With PBEsol, we obtain for NaTaN2 in R-3m (+4.5% biaxial strain in the (0001) plane) a lowest optical phonon at the zone centre (negative if imaginary) of -172.9 cm⁻¹, a mean electronic relative permittivity of 9.396 and a long-wavelength refractive index (mean over directions) of 3.065.
Calculations on tetragonal SRO in I4/mcm ((001) plane strained biaxially by -1.5%) with PET-OMat-S (machine-learned potential) yield a volume of 12.2 Å³/atom. Measurements on unstrained SrRuO3 (Pnma) find a volume of 12.08 Å³/atom (diffraction).
With PBE, we obtain for SnPF in P3m1 an electron effective mass of 0.57 m_e.
Calculations on hexagonal-diamond germanium in P6_3/mmc (-1% uniaxial strain parallel to [11-20]) with PBEsol yield an energy relative to the unstrained cell of 0.915 meV/atom and a uniaxial stress, positive in tension of -1.314 GPa.
With LDA, we obtain for ordered Mg0.5Zn0.5F2 in Cmmm (remark: without LO-TO splitting) a highest zone-center phonon of 534 cm-1.
Calculations on W4MoCAs4 in P3m1 (-2.25% biaxial strain in the (11-20) plane, other dimensions held) with r2SCAN yield a mean distance to the nearest neighbour of 2.416 Å, a shortest distance from As to its first shell of neighbours of 2.480 Å and a longest distance from As to its first shell of neighbours of 2.518 Å.
Calculations on TiSi2O6 in C2 (in the Si2GeO6 lattice) with PBE (remark: doubtful) yield an electron effective mass of 4.55 m_e.
With SevenNet-0+D3(BJ) (machine-learned potential), we obtain for SnGeSi2O8 in Cmm2 a volume of 9.4 Å³/atom.